DFT results

DFT-PBEsol gives Y2Sc2GaN5 [Immm] a volume of 12.3 Å³ per atom. DFT-r2SCAN gives TaLiSe3 [R3c] a volume of 22.1 Å³ per atom. rigid-ion Morse (force field) predicts that ZnMgSiO4 [Cmc2_1] has a volume of 9.1 Å³ per atom. DFT-PBEsol predicts that ordered Sc0.5In0.5N [Cm] has a volume of 14.7 Å³ per atom. DFT-PBEsol gives Zn2Cd3STe4 [R3m] a volume of 29.6 Å³ per atom. DFT-r2SCAN gives Mg3Ca3Ge2O2 [Fmm2] a volume of 18.0 Å³ per atom. DFT-PBEsol gives Ba2OBrI [C2/m] a volume of 37.2 Å³ per atom. DFT-r2SCAN gives InAlCaO4 [P2_1/m] a volume of 12.1 Å³ per atom. DFT-r2SCAN gives MgSrPCl [P3m1] a volume of 26.7 Å³ per atom. DFT (LDA) predicts that MgCaSe2 [R3m] has a volume of 22.2 Å³ per atom. rVV10 gives niobium pentoxide [Pmmn] a volume of 14.4 Å³ per atom. Experiment gives Nb2O5 (C2/c) a volume of 11.91 Å³/atom (diffraction). DFT-r2SCAN gives CdPbBr6 [R-3] a volume of 31.4 Å³ per atom. DFT-r2SCAN gives Zn6IrCa2 [P-3m1] a volume of 17.7 Å³ per atom. SG4 gives beryllium oxide [P6_3/m] (at 1.5 GPa) a volume of 8.0 Å³ per atom. In the lab, BeO (P63mc) at ambient pressure shows a volume of 6.90 Å³/atom (diffraction). DFT-r2SCAN predicts that GaRh2V [P4/mmm] has a volume of 13.5 Å³ per atom. PET-MAD-S 1.6 (machine-learned potential) gives Zn5CdS5Se [P3m1] a volume of 21.0 Å³ per atom. N12 predicts that Ba4SeS2Te [Pmmm] (+0.5% uniaxial strain along [001]) has a volume of 35.8 Å³ per atom. DFT-PBEsol predicts that TaYN2O [Pmc2_1] has a volume of 12.4 Å³ per atom. DFT-PBEsol gives AlAuS2 [P2/c] (+2.25% uniaxial strain along [001]) a volume of 18.7 Å³ per atom. OFR2 gives Ru3Mo [Pmm2] a volume of 13.9 Å³ per atom. DFT-HSE06 gives SnPbGe4S2Te4 [Cm] a volume of 27.3 Å³ per atom. DFT-HSE06 gives hR24-tungsten triboride a volume of 9.1 Å³ per atom. DFT-HSE06 predicts that SnCdMgS3 [P3m1] (+1% biaxial strain in the (11-20) plane) has a volume of 21.1 Å³ per atom. MACE-MPA-0 (machine-learned potential) gives PdNiRh4La2B2 [I4/mmm] (-3% uniaxial strain along [001]) a volume of 15.4 Å³ per atom. DFT-HSE06 gives TaNbAsP [Pmm2] a volume of 16.4 Å³ per atom. rVV10 gives Pb2ZrS5Se [P3m1] a volume of 25.0 Å³ per atom. DFT-r2SCAN gives Rb2Cd2F4BrCl [I4mm] a volume of 23.6 Å³ per atom. BEEF-vdW gives Mo2WTa [C2/m] a volume of 16.5 Å³ per atom. LAK predicts that HgCd2MgSSe3 [Pm] has a volume of 28.7 Å³ per atom. DFT-r2SCAN predicts that Pb2SrK2Se4 [C2/m] has a volume of 33.4 Å³ per atom. PBEsol+D3(BJ) predicts that GaAl3P2Bi2 [R3m] (-0.75% biaxial strain in the (0001) plane) has a volume of 24.6 Å³ per atom. rMS-RPBEl predicts that AgSr2Sb [R-3m] has a volume of 32.4 Å³ per atom.